DFT results

1. Ca2PI (No. 166): PET-OMat-S+D3(BJ) (machine-learned potential) mean atomic volume 28.4 A^3/atom [experimental value: volume = 29.75 Å³/atom (diffraction)]
2. CdZnSSe (No. 156): PET-OMat-S (machine-learned potential) mean atomic volume 24.9 A^3/atom
3. Cu3Al2InO6 (No. 12): PBEsol mean atomic volume 11.1 A^3/atom
4. Re3Ga (No. 223): PET-OMAD-S (machine-learned potential) mean atomic volume 14.4 A^3/atom
5. cubic KTaO3, under biaxial strain of -3.6% in the (001) plane: PBEsol mean atomic volume 12.0 A^3/atom [experimental value: unstrained KTaO3 (Pm-3m): volume = 12.69 Å³/atom (298 K, diffraction)]
6. stannite Cu2CdSiTe4 (I-42m): r²SCAN mean atomic volume 28.0 A^3/atom
7. LiBiSe2 (No. 166): vdW-DF-C09 mean atomic volume 23.7 A^3/atom
8. Pd (Fm-3m), at 10 GPa: PBE mean atomic volume 14.6 A^3/atom [experimental value: Pd (Fm-3m) at ambient pressure: volume = 14.71 Å³/atom (diffraction)]
9. zinc-blende CdS (No. 216), under biaxial strain of +1.2% in the (001) plane: PBEsol mean atomic volume 24.9 A^3/atom [experimental value: unstrained CdS (F-43m): volume = 24.81 Å³/atom (diffraction)]
10. zinc-blende GaSb (No. 216): PBE+D3 mean atomic volume 29.4 A^3/atom
11. anatase TiO2, under an applied pressure of 2.5 GPa: LDA mean atomic volume 10.9 A^3/atom [experimental value: TiO2 (I41/amd) at ambient pressure: volume = 11.35 Å³/atom (298 K, diffraction)]
12. Ta2VN3 (No. 187): r²SCAN mean atomic volume 10.1 A^3/atom
13. Mg2FeBr6 (No. 225): PBEsol (remark: doubtful) mean atomic volume 24.1 A^3/atom
14. fluorite-type LaH2: LDA mean atomic volume 14.3 A^3/atom [experimental value: volume = 15.09 Å³/atom (diffraction)]
15. rock-salt CaSe: optB88-vdW mean atomic volume 26.0 A^3/atom
16. PbS (F-43m): r2SCAN+SOC mean atomic volume 35.8 A^3/atom [experimental value: PbS (Fm-3m): volume = 26.15 Å³/atom (diffraction)]